Crystal	Symmetry	System	Functional	Remark	Result	measured
TlAuS2	P42/m	(211) surface	HSE06, as a correction to r2SCAN+rVV10	a learned potential puts a cut that couldn't be used 0.07 J/m² lower	HSE06 ionisation potential (IP) 6.75 eV; HSE06 electron affinity of the most stable surface 4.28 eV	-
Pb₂MgZn₇Sn₂O₈	P1	(0 0 1) facet	r²SCAN	on the ZnO side of (001), O next to Zn, H to O and Zn	r2SCAN H₂O* dissociation barrier 0.23 eV; DFT-r2SCAN transition-state energy for bond cleavage in H₂O -0.39 eV	-
ordered Mg₀.₅Zn₀.₅P₂	P2₁/c	-	r²SCAN	-	formation enthalpy -0.41 eV/atom	-
CsAgSn	P4/nmm	-	r2SCAN+rVV10	-	magnetization M 0.00 μ_B/atom	-
HfNb₄C₃NH	Cm	(1 0 3) facet	r²SCAN	-	adsorption energy of intact NH₃ (r²SCAN) -1.23 eV	-
KIr4Al3Sn	P4/nmm	-	r2SCAN+rVV10	-	V/N 17.6 A^3/atom	-
Nb₂Ni₃Si	R3̄m	-	the RPA on formation and cohesion (on r2SCAN's orbitals)	-	formation energy in the random phase approximation -0.42 eV/atom; E_coh (RPA) 5.61 eV/atom	-
Zr₃Ta₂N₆	R3̄m	(0001) facet	r²SCAN	-	specific surface energy 0.04 J/m^2	-
ordered Hg₀.₂₅Zn₀.₇₅Te	Pmn2₁	-	HSE06	-	calculated minimum vertical gap between the valence and conduction bands 1.65 eV	-
NaBa4Lu3H6O6	R-3	-	r²SCAN	-	rigidity modulus 39 GPa; elastic modulus (E) 98 GPa	-
La₂O₂(O₂)	C2/m	-	r²SCAN	-	energy gain upon hole self-trapping 0.97 eV; STH level depth 2.12 eV; depth of the small hole polaron state localised on oxygen 2.12 eV	-
CsBa₆Ru₂Ir₃O₁₈	C2/m	-	r2SCAN+rVV10	-	maximum local magnetic moment 1.31 Bohr magnetons; saturation magnetisation μ_0M_s 0.05 T	-
Ba₃Lu₄O₉	R3	-	r²SCAN	-	V/N 16.1 A^3/atom	volume = 16.24 Å³/atom (diffraction)
Ba₄Zr₄Al₁₄Te	P2/m	-	r²SCAN	-	magnetization M 0.00 μ_B/atom	-
IrPt₄Cu₇Au₂Ga₂	P2/m	-	r²SCAN	-	K_0 192 GPa	-
ordered Hf₀.₅Zr₀.₅Ir	Cmcm	(0 1 0) facet	r²SCAN	-	work function φ 3.88 eV	-
Ti₂TaN₃	P6₃/mmc	(202̄1) facet	r²SCAN	-	specific surface energy 2.74 J/m^2	-
FeB	R-3m	-	r²SCAN	-	magnetization M 0.00 μ_B/atom	FeB (FeB type, Pnma): saturation moment per atom = 0.56 μB (bulk magnetic measurements)
Rh₂SnAs	Pmn2₁	(0 0 1) facet	r2SCAN+rVV10	-	specific surface energy 1.75 J/m^2	-
Cs₃La₈Ge₇Se₉	Cm	-	r²SCAN	-	magnetization M 0.00 μ_B/atom	-
TiTaMo	Cm	-	r²SCAN	-	formation enthalpy -0.07 eV/atom	-
YAgO₂	P6₃/mmc	-	r²SCAN	-	formation enthalpy -2.48 eV/atom	-
La₄NiBi₂	I4̄2d	(1 0 3) facet, no spin	PBEsol	-	specific surface energy 0.81 J/m^2	-
Pt₆CuPb	Fm3̄m	-	r2SCAN+rVV10	-	ρ 19.12 g/cm^3; crystal binding energy relative to isolated atoms 5.57 eV/atom; density of states at the Fermi level 0.846 per eV per atom	-